Computed values

| Formula | Symmetry | Case | Theory | Remark | Volume per atom [A^3/atom] | lab value |
|---|---|---|---|---|---|---|
| CaRh2 | Fd-3m | - | MACE-MPA-0 (machine-learned potential) | - | 18.3 | - |
| orthorhombic Hf₄Ti₂SiGe₃ | Amm2 | uniaxial [100] strain of +1.2% | PBEsol | - | 17.4 | - |
| cubic Laves phase ZrCo₂ | - | - | mBEEF | - | 13.1 | volume 13.89 Å³/atom (diffraction) |
| monoclinic W₃Se₄STe | Cm | under 2 GPa pressure | optPBE-vdW | - | 21.1 | - |
| cubic Co₂AgS₄ | Fd-3m | under 2.5 GPa pressure | r2SCAN | - | 16.0 | - |
| tetragonal In₂AlSe₄ | I-42m | - | r2SCAN | - | 29.6 | - |
| CaPdBN | P4/nmm | - | PET-OMat-S (machine-learned potential) | - | 13.7 | - |
| monoclinic tin(II) sulfide | P2₁/m | biaxial ε∥ = +2%, (001) plane | r2SCAN+rVV10 | - | 24.9 | unstrained SnS (Pnma): volume 24.31 Å³/atom (diffraction) |
| VN4 | P-1 | - | r2SCAN | not the ground state | 8.5 | - |
| tetragonal Mg₅Zr₄ | I4/mmm | biaxial ε∥ = +2%, (110) plane | MACE-MPA-0 (machine-learned potential) | - | 23.1 | - |
| cubic W₃Pb | Pm-3n | - | r2SCAN | - | 17.3 | - |
| monoclinic Pb₄Sn₃S₆Se | Cm | uniaxial [010] strain of -1% | PET-OMAD-S (machine-learned potential) | - | 25.1 | - |
| orthorhombic TaCoSi | Pnma | - | mBEEF | - | 12.7 | - |
| infinite-layer SrCuO2 | P4/mmm | +1.5% uniaxial strain along [001] | CHGNet 0.3.0 (machine-learned potential) | - | 13.7 | - |
| Rh3Co | Pm-3m | - | SevenNet-l3i5 (machine-learned potential) | - | 13.4 | - |
| monoclinic Rb₄Te₃Se | Pm | - | PET-OMAD-S+D3(BJ) (machine-learned potential) | - | 33.2 | - |
| L12 VRh₃ | - | biaxial ε∥ = -1.6%, (001) plane | vdW-DF-C09 | - | 13.1 | unstrained VRh3 (Pm-3m): volume 13.66 Å³/atom (diffraction) |
| monoclinic CaGa₄O₇ | C2/c | uniaxial [010] strain of +1% | r2SCAN | - | 13.7 | unstrained CaGa4O7 (C2/c): volume 13.36 Å³/atom (diffraction) |
| orthorhombic Sc₂Cu₂Al₂InSn | Cmmm | biaxial ε∥ = +2.25%, (100) plane | r2SCAN | - | 18.3 | - |
| Ti2Mo2AgCu5 | P4mm | - | PET-OMat-S (machine-learned potential) | - | 14.3 | - |
| WSi | P213 | +1.5% uniaxial strain along [111] | r2SCAN | - | 14.5 | - |
| cubic NaSrHfNbO₆ | F-43m | biaxial ε∥ = +2%, (001) plane | SevenNet-0+D3(BJ) (machine-learned potential) | - | 13.8 | - |
| cubic CrRu₃ | Pm-3m | uniaxial [001] strain of +1.6% | PBEsol | - | 13.0 | - |
| trigonal Sn₂NiF₆ | P-3 | antiferromagnetic order between adjacent (10-11) planes | r2SCAN+rVV10 | - | 13.8 | - |
| In2O3 | C2/m | +3% biaxial strain in the (001) plane | MACE-MPA-0 (machine-learned potential) | - | 13.2 | unstrained In2O3 (R-3c): volume 12.61 Å³/atom (diffraction) |
| rhombohedral TcAgF₆ | R-3 | - | SevenNet-l3i5 (machine-learned potential) | - | 16.8 | - |
| orthorhombic MgZr₃Ir₂NiIn₂ | Amm2 | - | PBEsol | - | 17.9 | - |
| tetragonal MoRh₂ | I4/mmm | - | MACE-MPA-0 (machine-learned potential) | - | 14.7 | - |
| monoclinic HfZrTiVS₈ | P2/m | - | r2SCAN+rVV10 | - | 20.5 | - |
| orthorhombic CaInI₃ | Cmcm | - | vdW-DF3-opt1 | - | 37.9 | - |
| MoAu5 | P2/m | +0.8% biaxial strain in the (001) plane | PBEsol | - | 16.9 | - |
| tetragonal Sr₅Se₄Te | I4/m | - | PET-OMat-S (machine-learned potential) | - | 32.7 | - |